Calculated properties

With DFT-r2SCAN, we obtain for Fr3AuSn4 (Imm2) a density ρ of 5.96 g cm⁻³ and an energy relative to competing phases of 27 meV per atom. With r²SCAN+D4, we obtain for B3N3Cl6 (R3) a total magnetic moment per atom of 0.0 μ_B/atom. Calculations on the thallium mercury chloride Tl3HgCl5 (Fm-3m) with r²SCAN+rVV10 yield a total magnetic moment per atom of 0.0 μ_B/atom. With DFT-HSE06, we obtain for AgInI2 (I4/mcm) a calculated Eg^dir of 1.09 eV. With PBEsol+U+V, we obtain for the cesium nickel oxide Cs4NiO5 (P-1) (element: Ni) an average linear-response Hubbard U of 9.00 eV, a mean linear-response V (metal–ligand) of 1.26 eV and a PBEsol+U+V d-orbital weight at the VBM of 0.0 %. Calculations on MoCl3 (P-62m) with vdW-DF3-opt2 yield a maximum local moment m_max of 1.42 μ_B and a magnetisation μ0M of 0.00 T. Calculations on the Hf-Mo-Os compound Hf2Mo3Os (P63/mmc) with DFT-r2SCAN yield a density ρ of 13.19 g cm⁻³, a cohesive energy per atom of 6.56 eV atom⁻¹ and a DOS at EF of 0.65 per eV per atom. Calculations on Li2Mo3Se4 (P1) with DFT-r2SCAN yield a calculated Eg of 1.5 eV. With DFT-r2SCAN, we obtain for FeThS3 (Cmcm) a maximum local moment m_max of 3.34 μ_B, a magnetisation μ0M of 0.00 T and a min(E_non-FM) − EFM of -74.7 meV per magnetic atom. With DFT-PBE, we obtain for rubidium hexafluoroantimonate (C2/m) a mean atomic volume of 27 A^3/atom. With r²SCAN+rVV10, we obtain for the lanthanum magnesium beryllium oxide La2MgBe2O6 (R-3m) a calculated Eg of 3.8 eV. Calculations on 4H-barium ruthenium trioxide with DFT-PBE yield a total magnetic moment per atom of 0.0 μ_B/atom. Experimentally, BaRuO3 (3C cubic perovskite, Pm-3m) has a saturation moment per atom of 0.16 μB. With DFT-r2SCAN, we obtain for the thallium zirconium fluoride TlZrF6 (R-3) a maximum local moment m_max of 0.26 μ_B, a magnetisation μ0M of 0.00 T and a min(E_non-FM) − EFM of -15 meV per magnetic atom. Calculations on dilithium tetrafluoroberyllate (Pnma) with r²SCAN+rVV10 yield a mean atomic volume of 9 A^3/atom. In the lab, Li2BeF4 (R-3) shows a volume of 10.82 Å³/atom (diffraction). With constrained RPA (on r²SCAN's bands without spin), we obtain for the rubidium strontium niobium oxide RbSrNb2O6 (P4/mmm) a constrained-RPA Hund's rule coupling in the frontier d manifold of 0.31 eV, a cRPA U/W ratio of the frontier d bands of 0.88 and a cRPA Hubbard U for the frontier d bands of 3.3 eV. Calculations on Ba2CdO2S (R3m) with r²SCAN+rVV10 yield an O p character of the valence band edge of 75 %. With DFT-PBE, we obtain for Y2HfOs6 (R-3m) a total magnetic moment per atom of 0.0 μ_B/atom. With r²SCAN+U, we obtain for the sodium manganese iron fluoride NaMnFeF7 (Imma) a density ρ of 3.07 g cm⁻³. Calculations on iodine(I) chloride (P21/c) with r²SCAN+D4 yield a density ρ of 3.86 g cm⁻³ and an energy relative to competing phases of -5 meV per atom. As measured, ICl (P21/c) has a density of 3.66 g/cm³ (β, 273 K). Calculations on LuBiWO6 (Pc) with DFT-HSE06 yield a total magnetic moment per atom of 0.0 μ_B/atom. Calculations on MnCrTiO4 (P41) with r²SCAN+U yield a formation enthalpy of -2.6 eV atom⁻¹. With r²SCAN+rVV10, we obtain for cubic double perovskite Ba2BiTaO6 a total magnetic moment per atom of 0.0 μ_B/atom. Calculations on the rubidium lanthanum oxide RbLaO2 (R-3m) with r²SCAN+U yield a mean atomic volume of 20 A^3/atom. Experimentally, RbLaO2 (R-3m) has a volume of 19.82 Å³/atom (diffraction). With rev-vdW-DF2, we obtain for BeZrTe (R-3m) a density ρ of 5.96 g cm⁻³, an energy relative to competing phases of 238 meV per atom and a DOS at EF of 0.90 per eV per atom. Calculations on the palladium tin antimonide Pd2Sn4Sb3 (R-3m) (no spin) with DFT-r2SCAN yield a bulk modulus B0 of 67 GPa. With r²SCAN+U, we obtain for the strontium chromium niobium oxide Sr2CrNbO6 (Fm-3m) a mean atomic volume of 12 A^3/atom. With DFT-PBE, we obtain for lithium orthoplumbate (Cmcm) a density ρ of 4.87 g cm⁻³, an energy relative to competing phases of -34 meV per atom and a cohesive energy per atom of 4.04 eV atom⁻¹. Experiment gives it a density of 4.98 g/cm³ (orthorhombic). Calculations on thallium dilead pentabromide (I4/mcm) with DFT-HSE06 yield a calculated Eg^dir of 3.77 eV. With DFT-r2SCAN, we obtain for the titanium nickel arsenide TiNiAs (P-62m) a bulk modulus B0 of 168 GPa. With DFT-HSE06, we obtain for the beryllium gallium oxide BeGa2O4 (Pm) a calculated Eg^dir of 4.24 eV. Calculations on the sodium cobalt selenide NaCo3Se6 (P-31m) with DFT-r2SCAN yield a mean atomic volume of 22 A^3/atom. With DFT-PBE, we obtain for the Li-Sc-Ag compound LiSc2Ag (P4/nmm) a total magnetic moment per atom of 0.1 μ_B/atom.